Calculated properties

Cu17 Na2 in P4/nmm / r2SCAN+rVV10 / mean atomic volume 14 Å3/atom
K1 S6 V3 in P-62m / r2SCAN / mean atomic volume 22 Å3/atom
O6 Sn1 Ti2 in P-31m / HSE06 / mean atomic volume 11 Å3/atom
Cd1 Cu2 Mg3 Rh2 Sb4 in Pm / r2SCAN+rVV10 / mean atomic volume 20 Å3/atom
Al1 Ga1 Ge1 Nb1 in I-4m2 / r2SCAN / mean atomic volume 16 Å3/atom
Al3 B20 Ti7 in P6/mmm / r2SCAN / mean atomic volume 8 Å3/atom
titanium(III) bromide (TiBr3) in Fddd / rev-vdW-DF2 / mean atomic volume 27 Å3/atom [observed: TiBr3 (R-3): volume = 28.21 Å³/atom (diffraction)]
Mg4Al6OS12 in I-43m / r2SCAN / mean atomic volume 23 Å3/atom
S6 Se8 Zr7 in P-3 / r2SCAN+rVV10 / mean atomic volume 25 Å3/atom
Zn2Ta2NF11 in I4/mmm / HSE06 / mean atomic volume 16 Å3/atom
O11 Tc2 Ti2 in R-3m / r2SCAN+rVV10 / mean atomic volume 15 Å3/atom
N3 Re1 Ti1 in Cmcm / r2SCAN / mean atomic volume 10 Å3/atom
La3Ni3Sb4 in I-43d / r2SCAN / mean atomic volume 23 Å3/atom
LaCo3Ni2 in P6/mmm / r2SCAN / mean atomic volume 14 Å3/atom
UN2 in P42/mnm / r2SCAN / mean atomic volume 14 Å3/atom [observed: UN2 (Fm-3m): volume = 12.40 Å³/atom (diffraction)]
zinc tantalate (ZnTa2O6) in Pbcn / r2SCAN / mean atomic volume 11 Å3/atom [observed: volume = 11.32 Å³/atom (diffraction)]